DFT results

crystal & symmetry & system & theory & remark & result & expt. \\
\hline
TiHfNbC3 & P3m1 & Zr substituting for Hf, 11.1% Zr & DFT (PBE) & - & density of states within about 0.4 eV of the Fermi level 0.265 states/eV per atom & - \\
orthorhombic Ti$_{3}$MoN$_{2}$ & #44 & (010) facet, 6.2-Å-thick slab & DFT (r2SCAN) & - & surface energy 1.99 J/m2 & - \\
AlBN2 & R3m & (11-20) surface, 4.3 Å film & rev-vdW-DF2 & doubtful: it includes the strain energy of another functional's geometry & surface energy 1.91 J/m2 & - \\
trigonal ordered WSSe$_{0.5}$Te$_{0.5}$ & #156 & neutral Se$_\text{Te}$ center, 24-atom supercell & r2SCAN+D3(BJ) & - & computed widest gap near the Fermi level 0.715 eV; computed gap between filled and empty levels 0.715 eV & - \\
orthorhombic RbCl & #65 & Ba$_\text{Rb}$ center, 6.25% Ba doping, -1.2% biaxial strain in the (110) plane & DFT (PBEsol) & doubtful & net spin moment of the cell 0.435 μB; largest spin moment on one atom 0.054 μB & - \\
rhombohedral ordered Mg$_{0.5}$Cd$_{0.5}$Se & #160 & (11$\bar{2}$0) facet, 6.5-Å-thick slab & DFT (PBEsol) & - & electron affinity 3.87 eV & - \\
TiIr3O8 & P2/m & - & DFT (PBE) & - & density of states within about 0.4 eV of the Fermi level 0.426 states/eV per atom & - \\
Ga3Al5N8 & Cm & Ge substituting for Ga (site 1 of 3), 1 in 6 & DFT-LDA & - & lattice constant a 20.95 Å; lattice constant b 3.126 Å; lattice constant c 5.412 Å; mean distance from the doped site to its 4 nearest neighbours 1.951 Å; change in volume per atom 1.114 % & - \\
hexagonal NbSe$_{2}$ & #194 & nanosheet, N = 4 layers & DFT (PBE) & - & work function 5.68 eV & NbSe2 (P63/mmc): work function 5.9 eV \\
Sn4GeSeTe4 & R3m & - & DFT (r2SCAN) & - & formation energy -0.23 eV/atom & - \\
TaGe2 & - & (0001) film, about 9 Å thick, with Al for the outermost Ge & WC & - & density of states within about 0.2 eV of the Fermi level 0.624 states/eV per atom & - \\
orthorhombic NbC & #71 & - & LDA (VWN) & - & computed band gap 0.00 eV & NbC (NaCl type, Fm-3m): band gap 0 eV (a metal, no gap) \\
trigonal SnSi$_{2}$ & #164 & (11$\bar{2}$0) facet, H-terminated 4.1 Å slab & DFT (r2SCAN) & - & electron affinity 3.02 eV & - \\
cubic ordered Cd$_{0.75}$Hg$_{0.25}$Te & #215 & - & DFT (PBEsol) & - & computed band gap 0.24 eV & Cd0.75Hg0.25Te (alloy, F-43m): optical gap 1.15 eV (film, electrodeposited as x = 0.72, annealed at 300 C with Hg loss, optical absorption) \\
trigonal ScInGaN$_{3}$ & #156 & - & DFT (PBEsol) & - & mean electron effective mass 0.37 m_e & - \\
AsBr2KSn2 & P-6m2 & - & DFT (PBEsol) & - & computed band gap 0.00 eV & - \\
orthorhombic Zr$_{3}$WRu$_{2}$Si$_{3}$ & #38 & (010) facet, 17.8-Å-thick slab & DFT (PBE) & - & surface energy 2.46 J/m2 & - \\
bcc In & - & - & DFT-LDA & - & density of states within about 0.4 eV of the Fermi level 0.456 states/eV per atom; elastic constant C11 42.48 GPa; elastic constant C12 48.31 GPa; elastic constant C44 7.47 GPa & - \\
Cu3Au-type Pt$_{3}$Cd & - & - & DFT-LDA & - & density of states within about 0.4 eV of the Fermi level 0.823 states/eV per atom & - \\
tetragonal CsGa$_{3}$ & #119 & - & DFT (PBE) & - & volume 27.5 Å³/atom & volume 26.96 Å³/atom (diffraction) \\
trigonal ordered Hf$_{0.75}$Ti$_{0.25}$SSe & #156 & neutral V$_\text{Se}$ center (site 1 of 4), 48-atom supercell & DFT (PBE) & doubtful: the moment doesn't fit the electron count, so bands are partly filled on this k-mesh & net spin moment of the cell 1.238 μB; largest spin moment on one atom 0.412 μB & - \\
Ta2Nb3CN4 & I4/mmm & - & DFT (PBEsol) & - & lattice constant a 3.098 Å; lattice constant c 22.15 Å; density 11.07 g/cm³; mean distance to the nearest neighbour 2.166 Å; shortest distance between two atoms 2.093 Å & - \\
trigonal Ga$_{2}$AlN$_{3}$ & #156 & C$_\text{N}$ center (site 1 of 6), 1/24 substitution & DFT-LDA & - & computed widest gap near the Fermi level 2.126 eV; computed gap between filled and empty levels 0.000 eV & Ga2AlN3 (alloy, P63mc): band gap 4.09 eV (film, photoluminescence peak) \\
rhombohedral CoPd & #166 & neutral V$_\text{Co}$ center, 32-atom host supercell, Pd-rich regime & DFT (PBEsol) & - & formation energy 1.55 eV & - \\